Calculated properties

AlAsGa2Sb2 [P3m1]; PBE (remark: doubtful: the gap is so narrow that the bands may be inverted); harmonic average of the effective mass of holes over crystal directions 0.083 m0
AlGa2InO6 [Cm], -1% [100] uniaxial strain; PBE; harmonic average of the effective mass of holes over crystal directions 2.977 m0; elastic strain energy 0.540 meV atom⁻¹; applied uniaxial stress (σ > 0 for tension) -1.334 GPa
GeMgN4Sn2 [C2], applied [001]–[010] shear of +4.5%; PBE; harmonic average of the effective mass of holes over crystal directions 0.845 m0; elastic strain energy 3.184 meV atom⁻¹; shearing stress (τ) 1.482 GPa
Cd5S3Se2 [R3m], -0.5% biaxial strain in the (11-20) plane; PBEsol; harmonic average of the effective mass of holes over crystal directions 0.228 m0; elastic strain energy 0.310 meV atom⁻¹; mean in-plane normal stress in the tension-positive convention -0.382 GPa
AlCdTe4Tl [I-4]; PBE; harmonic average of the effective mass of holes over crystal directions 0.185 m0
LiOSbTe [R3m]; r2SCAN; harmonic average of the effective mass of holes over crystal directions 0.266 m0
MnO6Sr2Ti [Fm-3m]; LDA (remark: doubtful); harmonic average of the effective mass of holes over crystal directions 2.667 m0
Sr2GaSbO6 [Fm-3m]; r2SCAN (remark: doubtful); harmonic average of the effective mass of holes over crystal directions 0.989 m0
Co2Sb2TiZr [P-4m2]; r2SCAN; harmonic average of the effective mass of holes over crystal directions 1.123 m0
CsF6HgMnRb [P4/nmm]; PBEsol; harmonic average of the effective mass of holes over crystal directions 0.647 m0; maximum atom-resolved spin moment 2.780 μB; energy per atom referenced to the F-43m atomic arrangement -5.023 meV atom⁻¹
In2N5Sc2Y [R-3m]; PW91 (remark: doubtful: the k-points may have missed a band edge, or a crossing of bands); harmonic average of the effective mass of holes over crystal directions 0.730 m0
GeSSe [Pc]; TPSS; harmonic average of the effective mass of holes over crystal directions 0.551 m0
cubic SrZrO3 [Pm-3m], at 7.5 GPa; r2SCAN (remark: doubtful); harmonic average of the effective mass of holes over crystal directions 1.266 m0
LaYAl2O6 [I-42m], -0.8% uniaxial strain along [100]; r2SCAN; harmonic average of the effective mass of holes over crystal directions 1.091 m0
CdNa2O6Se2 [R-3m]; PBEsol; harmonic average of the effective mass of holes over crystal directions 4.322 m0
Hf3N8Sn3 [R3]; PBEsol (remark: doubtful); harmonic average of the effective mass of holes over crystal directions 3.279 m0
MgO10Sn4Zn [Amm2]; PBEsol+U (remark: doubtful); harmonic average of the effective mass of holes over crystal directions 1.528 m0
SSeW [P3m1], -0.75% [11-20] uniaxial strain; GFN1-xTB (tight binding) (remark: doubtful); harmonic average of the effective mass of holes over crystal directions 0.867 m0
HgSeTe7Zn7 [Pm]; rSCAN; harmonic average of the effective mass of holes over crystal directions 0.270 m0
O8SiZr3 [Amm2], in the Zr3TiO8 lattice; r2SCAN; harmonic average of the effective mass of holes over crystal directions 2.901 m0
Pb2ZrTiO6 [Pmm2], -0.8% biaxial strain in the (001) plane; PBEsol (remark: doubtful); harmonic average of the effective mass of holes over crystal directions 0.505 m0
ordered AlAs0.5Sb0.5 [R3m]; PBE+D3; harmonic average of the effective mass of holes over crystal directions 0.177 m0
ordered W0.25Mo0.75Te2 [Imm2]; rev-vdW-DF2 (remark: doubtful); harmonic average of the effective mass of holes over crystal directions 1.505 m0
cubic perovskite O3PbSn; vdW-DF-C09 (remark: doubtful); harmonic average of the effective mass of holes over crystal directions 1.520 m0
GeMgN2 [P21/c]; revTPSS; harmonic average of the effective mass of holes over crystal directions 0.868 m0
Ag2O3Te [Pma2]; revTPSS; harmonic average of the effective mass of holes over crystal directions 1.539 m0
F4Te [P212121]; GLLB-SC; harmonic average of the effective mass of holes over crystal directions 0.796 m0
cubic Br3CsPb; WC; harmonic average of the effective mass of holes over crystal directions 0.139 m0; vs observed: Br3CsPb (Pnma): hole mass 0.24 m_e (single crystal, angle-resolved photoelectron spectroscopy)
Ge3O8Zr [Immm]; LAK; harmonic average of the effective mass of holes over crystal directions 1.602 m0
Hf2S2Se4Zr [Cm]; r2SCAN+D3(BJ); harmonic average of the effective mass of holes over crystal directions 0.306 m0
ordered AlP0.375As0.625 [Pm], -3.6% [001] uniaxial strain; LDA; harmonic average of the effective mass of holes over crystal directions 0.276 m0; elastic strain energy 12.07 meV atom⁻¹; applied uniaxial stress (σ > 0 for tension) -4.984 GPa
O5Ta2 [Pmm2]; PBE; harmonic average of the effective mass of holes over crystal directions 1.871 m0